Calculated properties

PBEsol predicts that trigonal ordered Cd0.25Zn0.75Te (P3m1, No. 156) ((0001) in-plane biaxial strain of +1.2%) (remark: doubtful) has an average high-frequency dielectric constant of 9.056 and a mean long-wavelength refractive index of 3.009.
PBEsol gives chalcopyrite MgSiAs2 (I-42d) (remark: doubtful) an average high-frequency dielectric constant of 10.29 and a mean long-wavelength refractive index of 3.208.
As measured, GeO2 (P42/mnm) has an electronic permittivity of 4.1 (in the basal plane) and a refractive index of 2.05 (tetragonal, rutile). PBE predicts that tetragonal germanium oxide (initial structure: rutile) (remark: doubtful) has an average high-frequency dielectric constant of 4.563 and a mean long-wavelength refractive index of 2.136.
r2SCAN predicts that InAlO3 (P63/mmc) (-1% uniaxial strain along [0001]) has an average high-frequency dielectric constant of 3.629, a mean long-wavelength refractive index of 1.905 and an extraordinary minus ordinary refractive index of -0.066.
Measurements on unstrained BaTiO3 (P4mm) find a refractive index of 2.4 (average index) and a size of the birefringence of 0.07 (single crystal). Measurements on unstrained BaTiO3 (tetragonal perovskite, P4mm) find an electronic permittivity of 5.3 (single crystal, ellipsometry). PBEsol predicts that tetragonal perovskite barium titanium oxide (+1% uniaxial strain parallel to [001]) has an average high-frequency dielectric constant of 5.837, a mean long-wavelength refractive index of 2.416 and an extraordinary minus ordinary refractive index of -0.210.
Experiment gives SrTiO3 (Pm-3m) an electronic permittivity of 5.8 (powder, infrared reflectivity fit). Experiment gives SrTiO3 (phase not stated) a refractive index of 2.38 (4.2 to 300 K). PBEsol predicts that tetragonal SrTiO3 (strontium titanium oxide) (P4mm, No. 99) has an average high-frequency dielectric constant of 6.266 and a mean long-wavelength refractive index of 2.503.
PBEsol gives O3-NaCoO2 (R-3m) (remark: doubtful) an average high-frequency dielectric constant of 8.170 and a mean long-wavelength refractive index of 2.858.
PBE predicts that cubic Cs2YAgF6 (Fm-3m, No. 225) ((110) in-plane biaxial strain of +1.5%) has an average high-frequency dielectric constant of 2.426 and a mean long-wavelength refractive index of 1.557.
Experimentally, unstrained ZnTe (F-43m) has an electronic permittivity of 7.28. PBE predicts that ZnTe (F-43m) (-1% biaxial strain in the (111) plane) (remark: doubtful) has an average high-frequency dielectric constant of 9.054.
As measured, TiO2 (rutile, P42/mnm) at ambient pressure has an electronic permittivity of 7.37 (weighted mean over directions) and a refractive index of 2.903 (at 589 nm, higher of two principal indices). PBE gives rutile (titania) (3 GPa) an average high-frequency dielectric constant of 7.912 and a mean long-wavelength refractive index of 2.813.
PBE gives tetragonal CaPbSe2 (P4/mmm, No. 123) (remark: doubtful) an average high-frequency dielectric constant of 12.51 and a mean long-wavelength refractive index of 3.536.
Experimentally, unstrained ZnSe (F-43m) has an electronic permittivity of 5.75 (286 K) and a refractive index of 2.62. PBE predicts that wurtzite zinc(II) selenide (P63mc, No. 186) ((0001) in-plane biaxial strain of +2%) (remark: doubtful) has an average high-frequency dielectric constant of 7.327 and a mean long-wavelength refractive index of 2.707.
Experiment gives unstrained C (diamond, Fd-3m) a refractive index of 2.418 (at 589 nm, 298 K). Experiment gives unstrained C (graphite, P63/mmc) a size of the birefringence of 0.5 (single crystal). Experiment gives unstrained C (phase not stated) an electronic permittivity of 5.7 (optical dielectric constant). LDA predicts that 4H diamond (carbon) (-0.8% uniaxial strain parallel to [0001]) has an average high-frequency dielectric constant of 5.756, a mean long-wavelength refractive index of 2.399 and an extraordinary minus ordinary refractive index of 0.026.
PBE predicts that orthorhombic YScAl2N4 (Pmm2, No. 25) (remark: doubtful) has an average high-frequency dielectric constant of 8.199.
As measured, AlP (F-43m) at ambient pressure has an electronic permittivity of 7.54. As measured, AlP (zincblende, F-43m) at ambient pressure has a refractive index of 3 (at 500 nm). PBEsol predicts that cubic aluminium phosphide (3 GPa) has an average high-frequency dielectric constant of 8.296, a mean long-wavelength refractive index of 2.880 and an extraordinary minus ordinary refractive index of 0.000.
PBEsol predicts that perovskite barium zirconium sulfide ((100) plane strained biaxially by +3%, remaining dimensions unchanged) (remark: doubtful) has an average high-frequency dielectric constant of 7.721 and a mean long-wavelength refractive index of 2.779.
Experiment gives NaBr (Fm-3m) an electronic permittivity of 2.62 (NaCl type) and a refractive index of 1.616 (at 2000 nm). PBE predicts that rock-salt sodium bromide (Fm-3m, No. 225) has an average high-frequency dielectric constant of 2.840, a mean long-wavelength refractive index of 1.685 and an extraordinary minus ordinary refractive index of 0.000.
When K2PtCl6 (Fm-3m) is measured, the refractive index is 1.825 (cubic, at 589 nm, approximate value). PBEsol gives antifluorite potassium chloroplatinate an average high-frequency dielectric constant of 3.442, a mean long-wavelength refractive index of 1.855 and an extraordinary minus ordinary refractive index of 0.000.
LDA gives trigonal YGa2N3 (P-3m1, No. 164) (remark: doubtful) an average high-frequency dielectric constant of 9.523 and a mean long-wavelength refractive index of 3.086.
PBE+D3(BJ) predicts that Al4Te2SeS (P3m1) (+1.6% biaxial strain in the (0001) plane) (remark: doubtful) has an average high-frequency dielectric constant of 7.734.
PBEsol predicts that monoclinic B4As3Sb (Cm, No. 8) ((001) in-plane biaxial strain of -2%) (remark: doubtful) has an average high-frequency dielectric constant of 10.28 and a mean long-wavelength refractive index of 3.207.
PBE predicts that HfGeO4 (P-4m2) (at 3 GPa) (remark: doubtful) has an average high-frequency dielectric constant of 5.812 and a mean long-wavelength refractive index of 2.411.
PBEsol predicts that orthorhombic ordered AlAs0.875Sb0.125 (Pmm2, No. 25) (remark: doubtful) has an average high-frequency dielectric constant of 10.03 and a mean long-wavelength refractive index of 3.167.
r2SCAN gives monoclinic ordered Sc0.5In0.5N (C2/m, No. 12) an average high-frequency dielectric constant of 8.357.